{"compound": "Re4Si7", "space_group": "Cm, No. 8", "method": "HSE06+D3", "mean atomic volume [Å^3/atom]": 13.1}
{"compound": "AsSb", "space_group": "R3m, No. 160", "method": "HSEsol", "mean atomic volume [Å^3/atom]": 25.1, "measured": "AsSb (R-3m): volume 25.35 Å³/atom (diffraction)"}
{"compound": "AuCu3-type LuPd3", "method": "BLYP", "mean atomic volume [Å^3/atom]": 18.1, "measured": "volume 16.43 Å³/atom (diffraction)"}
{"compound": "CsCeCdSe3", "space_group": "Cmcm", "method": "r²SCAN+D4", "mean atomic volume [Å^3/atom]": 33.5, "measured": "volume 32.91 Å³/atom (153 K, diffraction)"}
{"compound": "NaCl-type NTh", "method": "LAK", "mean atomic volume [Å^3/atom]": 17.8, "measured": "volume 17.07 Å³/atom (diffraction)"}
{"compound": "NaB15", "space_group": "Imma", "method": "revTPSS", "mean atomic volume [Å^3/atom]": 7.8, "measured": "volume 7.92 Å³/atom (diffraction)"}
{"compound": "L21 HfRu2Sn", "method": "r²SCAN+D4", "mean atomic volume [Å^3/atom]": 16.3}
{"compound": "defect chalcopyrite Ga2Se4Zn", "space_group": "I-4, No. 82", "method": "AM05", "mean atomic volume [Å^3/atom]": 24.0}
{"compound": "Al2NiY", "space_group": "Cmcm, No. 63", "method": "PBE+D3", "mean atomic volume [Å^3/atom]": 17.2}
{"compound": "schreibersite (Fe3P)", "method": "RPBE", "mean atomic volume [Å^3/atom]": 11.5}
{"compound": "hexagonal close-packed Tc", "method": "rev-vdW-DF2", "mean atomic volume [Å^3/atom]": 14.3, "measured": "volume 14.30 Å³/atom (diffraction)"}
{"compound": "CuAl2-type BMn2", "method": "revPBE", "mean atomic volume [Å^3/atom]": 9.1, "measured": "volume 9.29 Å³/atom (diffraction)"}
{"compound": "AgRb2S4V", "space_group": "Fddd, No. 70", "method": "revPBE+D3", "mean atomic volume [Å^3/atom]": 27.2, "measured": "volume 28.16 Å³/atom (diffraction)"}
{"compound": "pyrite-type PtSb2", "method": "BEEF-vdW", "mean atomic volume [Å^3/atom]": 24.1, "measured": "volume 22.28 Å³/atom (diffraction)"}
{"compound": "Cu12Sb4S13", "space_group": "I-43m", "method": "SCAN", "mean atomic volume [Å^3/atom]": 18.7, "measured": "volume 19.00 Å³/atom (295 K, diffraction)"}
{"compound": "B4Mn", "space_group": "P21/c, No. 14", "method": "PBE+D3", "mean atomic volume [Å^3/atom]": 7.1, "measured": "B4Mn (C2/m): volume 7.33 Å³/atom (diffraction)"}
{"compound": "Zn3As2", "space_group": "P42/nmc", "method": "MACE-MPA-0 (a learned potential that was trained on PBE), at its own relaxed structure and not DFT's", "mean atomic volume [Å^3/atom]": 21.4, "measured": "volume 20.33 Å³/atom (diffraction)"}
{"compound": "orthorhombic PdSe2", "space_group": "Pbca, No. 61", "method": "revPBE", "remark": "it relaxed far from the starting structure", "mean atomic volume [Å^3/atom]": 40.2, "measured": "volume 21.20 Å³/atom (diffraction)"}
{"compound": "CaC2-type KO2", "method": "vdW-DF-cx", "mean atomic volume [Å^3/atom]": 16.8, "measured": "volume 18.16 Å³/atom (diffraction)"}
{"compound": "CaAl4O7", "space_group": "C2/c", "method": "PBE+D3", "mean atomic volume [Å^3/atom]": 12.5, "measured": "volume 12.32 Å³/atom (diffraction)"}
{"compound": "orthorhombic Cd2O4Sn", "method": "BLYP", "mean atomic volume [Å^3/atom]": 13.7, "measured": "volume 12.51 Å³/atom (diffraction)"}
{"compound": "Ga2S5Sn2", "space_group": "Pna21, No. 33", "method": "OFR2", "mean atomic volume [Å^3/atom]": 23.2, "measured": "volume 23.33 Å³/atom (diffraction)"}
{"compound": "Cs4GeP4Se12", "space_group": "Pca21, No. 29", "method": "HSEsol", "mean atomic volume [Å^3/atom]": 32.9, "measured": "volume 32.01 Å³/atom (293 K, diffraction)"}
{"compound": "cubic CZr", "method": "optB86b-vdW", "mean atomic volume [Å^3/atom]": 12.9, "measured": "volume 12.98 Å³/atom (298 K, diffraction)"}
{"compound": "β-BFe", "space_group": "Pnma, No. 62", "method": "HSE06 hybrid DFT", "mean atomic volume [Å^3/atom]": 8.8, "measured": "volume 8.23 Å³/atom (300 K, diffraction)"}
{"compound": "InKSe2", "space_group": "C2/c, No. 15", "method": "rev-vdW-DF2", "mean atomic volume [Å^3/atom]": 31.9, "measured": "volume 31.17 Å³/atom (diffraction)"}
{"compound": "scacchite (MnCl2)", "space_group": "R-3m", "method": "BLYP", "remark": "it relaxed far from the starting structure", "mean atomic volume [Å^3/atom]": 43.1}
{"compound": "columbite CoNb2O6", "method": "B3LYP", "mean atomic volume [Å^3/atom]": 11.7, "measured": "volume 11.32 Å³/atom (diffraction)"}
{"compound": "antifluorite Li2Te", "space_group": "Fm-3m", "method": "PBE0", "mean atomic volume [Å^3/atom]": 22.8, "measured": "volume 22.93 Å³/atom (diffraction)"}
{"compound": "BaO11V6", "space_group": "P63/mmc, No. 194", "method": "rVV10", "mean atomic volume [Å^3/atom]": 11.0}
{"compound": "CsNbB2O6", "space_group": "Pmn21", "method": "PBE0", "mean atomic volume [Å^3/atom]": 14.9, "measured": "volume 14.58 Å³/atom (diffraction)"}
{"compound": "rock-salt NV", "method": "HSE06 hybrid DFT", "mean atomic volume [Å^3/atom]": 9.1, "measured": "volume 8.77 Å³/atom (diffraction)"}